Computed values

GGA-PBE gives cadmium hafnate in R32, no. 155 a shear modulus (Hill average) of 41.15 GPa, a Young's modulus (Hill average) of 112.3 GPa, an elastic constant C11 of 218.4 GPa, an elastic constant C12 of 131.7 GPa, an elastic constant C13 of 89.40 GPa and an elastic constant C33 of 199.6 GPa.
PET-OMat-S (machine-learned potential) gives ordered Hf$_{2.5}$Ti$_{0.5}$CrN$_{4}$ in I4/mmm, no. 139 a shear modulus (Hill average) of 133.1 GPa, a Young's modulus (Hill average) of 338.7 GPa, a highest zone-centre vibration of the computed cell of 639.4 cm⁻¹, an energy of mixing from Ti3CrN4 and Hf3CrN4 in the P4/mmm structure of 4.224 meV/atom, a Poisson's ratio (Hill average) of 0.273 and a longitudinal speed of sound in a polycrystal of 6.219 km/s.
GGA-PBEsol gives GaAl3Sb3As in Amm2 a shear modulus (Hill average) of 29.63 GPa, a Young's modulus (Hill average) of 75.50 GPa, a highest zone-centre vibration of the computed cell of 344.4 cm⁻¹, an energy of mixing from GaAl3As4 and GaAl3Sb4 in the Amm2 structure of 36.76 meV/atom, a Poisson's ratio (Hill average) of 0.274 and a Vickers hardness (empirical estimate) of 4.474 GPa.
SevenNet-l3i5 (machine-learned potential) predicts that SnSi$_{2}$C$_{3}$ in Cmc2$_{1}$, no. 36 has a shear modulus (Hill average) of 110.2 GPa, a Young's modulus (Hill average) of 273.4 GPa, a highest zone-centre vibration of the computed cell of 756.1 cm⁻¹ and an energy of mixing from SiC and SnC in the P63mc structure of 73.46 meV/atom.
MACE-MPA-0 (machine-learned potential) gives ZnPb$_{3}$ in Pm$\bar{3}$m, no. 221 a shear modulus (Hill average) of 7.94 GPa, a Young's modulus (Hill average) of 22.40 GPa, a highest zone-centre vibration of the computed cell of 72.63 cm⁻¹, a Poisson's ratio (Hill average) of 0.409, a longitudinal speed of sound in a polycrystal of 2.275 km/s and a transverse speed of sound in a polycrystal of 0.891 km/s.
MACE-MPA-0 (machine-learned potential) predicts that YbZrSi$_{2}$ in Amm2, no. 38 has a shear modulus (Hill average) of 60.30 GPa, a Young's modulus (Hill average) of 148.1 GPa, a Poisson's ratio (Hill average) of 0.228, a longitudinal speed of sound in a polycrystal of 5.023 km/s, a transverse speed of sound in a polycrystal of 2.981 km/s and an elastic Debye temperature of 364.5 K.
In the lab, HgTe (F-43m) shows a shear modulus of 14.6 GPa (290 K, Hill average from single-crystal stiffnesses), a Young's modulus of 39.4 GPa (290 K, Hill average from single-crystal stiffnesses), a C11 of 54.8 GPa (zincblende, 290 K), a C12 of 38.1 GPa (zincblende, 290 K), a C44 of 20.4 GPa (single crystal, 290 K) and a Poisson's ratio of 0.344 (isotropic average of measured elastic constants). SevenNet-l3i5 (machine-learned potential) predicts that mercury telluride in F$\bar{4}$3m, no. 216 has a shear modulus (Hill average) of 12.03 GPa, a Young's modulus (Hill average) of 32.21 GPa, an elastic constant C11 of 42.10 GPa, an elastic constant C12 of 29.03 GPa, an elastic constant C44 of 18.08 GPa and a Poisson's ratio (Hill average) of 0.339.
GFN1-xTB (tight binding) predicts that ordered Sn$_{0.125}$Si$_{0.875}$C in F$\bar{4}$3m, no. 216 has a shear modulus (Hill average) of 126.7 GPa, a Young's modulus (Hill average) of 313.2 GPa, an elastic constant C11 of 313.0 GPa, an elastic constant C12 of 139.8 GPa, an elastic constant C44 of 163.5 GPa and a highest zone-centre vibration of the computed cell of 751.7 cm⁻¹.